DFT results

h-boron nitride, uniaxial strain ε = -1.5% along [1$\bar{1}$00] | LDA | volume per atom 8 A^3/atom; vs experimental value: unstrained BN (P63/mmc): volume = 9.04 Å³/atom (diffraction)
La1 Na1 Si4 (space group Pmmm) | PET-MAD-S 1.6 (machine-learned potential) | volume per atom 21 A^3/atom
monoclinic AlGaO3 (space group C2/m) | MACE-MPA-0 (machine-learned potential) | volume per atom 10 A^3/atom
Ge1 Si1 (space group Ama2), uniaxial strain ε = +2% along [010] | GFN1-xTB (tight binding) | volume per atom 23 A^3/atom
Mo1 Se3 Ta1 Te1 (space group P3m1), uniaxial strain ε = -1.5% along [1$\bar{1}$00] | rev-vdW-DF2 | volume per atom 22 A^3/atom
Mo1 Pt1 (space group P$\bar{6}$m2), -1% (0001) biaxial strain | PBEsol | volume per atom 15 A^3/atom
As2 Ba1 Co1 Fe1 (space group I$\bar{4}$m2), -1.2% (100) biaxial strain | PBE | volume per atom 20 A^3/atom
O4 Ti1 W1 (space group Cmmm), uniaxial strain ε = -0.5% along [001] | MACE-MPA-0 (machine-learned potential) (remark: doubtful: it relaxed to a cell whose proportions differ from the given one's by over 8%) | volume per atom 12 A^3/atom
MoSi3C4 (space group Cm), -1% uniaxial strain along [001] | MACE-MPA-0 (machine-learned potential) | volume per atom 11 A^3/atom
wurtzite aluminum monophosphide (space group P6$_3$mc) | PET-OMAD-S (machine-learned potential) | volume per atom 20 A^3/atom
Ce3TaO6Cl3 (space group P63/m), +1.6% biaxial strain in the (0001) plane | PBEsol | volume per atom 15 A^3/atom; vs experimental value: unstrained Ce3TaO6Cl3 (P63/m): volume = 15.49 Å³/atom (diffraction)
SrFe2ZrO6 (space group P4/mmm) | LDA | volume per atom 10 A^3/atom
S10 Ta3 V1 (space group Pmm2), pressurized to 1 GPa | optB88-vdW | volume per atom 22 A^3/atom
Fe3Pt2Co3 (space group P-4m2) | EAM (force field) | volume per atom 12 A^3/atom
C1 Hf2 N3 Nb3 Si1 (space group Imm2) | PET-MAD-S 1.6 (machine-learned potential) | volume per atom 13 A^3/atom
In1 Mg5 (space group P$\bar{6}$2m), +1.6% (0001) biaxial strain | PBE | volume per atom 23 A^3/atom
Co1 Ni1 O6 Sr3 (space group R$\bar{3}$c) | PBE+U | volume per atom 13 A^3/atom
NaAuZnO2 (space group I4mm), at 7.5 GPa | PBEsol | volume per atom 13 A^3/atom
Si (elemental silicon) (space group C2/m), +0.8% (001) biaxial strain | PET-OMat-S (machine-learned potential) | volume per atom 21 A^3/atom; vs experimental value: unstrained Si (Fd-3m): volume = 20.02 Å³/atom (298 K, diffraction)
B3 N2 P1 (space group Cm), uniaxial strain ε = +1.2% along [010] | GFN1-xTB (tight binding) | volume per atom 8 A^3/atom
B3 aluminium antimonide, uniaxial strain ε = -1.6% along [110] | PBE | volume per atom 30 A^3/atom; vs experimental value: unstrained AlSb (F-43m): volume = 28.86 Å³/atom (diffraction)
24R-carborundum | vdW-DF-C09 | volume per atom 11 A^3/atom; vs experimental value: volume = 10.37 Å³/atom (24-layer polytype, diffraction)
N5 Nb2 Ta2 V1 (space group C2/m), pressurized to 3 GPa | PBEsol | volume per atom 10 A^3/atom
cubic LaCoO3 (space group Pm-3m), at 2.5 GPa | r2SCAN | volume per atom 11 A^3/atom; vs experimental value: LaCoO3 (Pm-3m) at ambient pressure: volume = 11.15 Å³/atom (diffraction)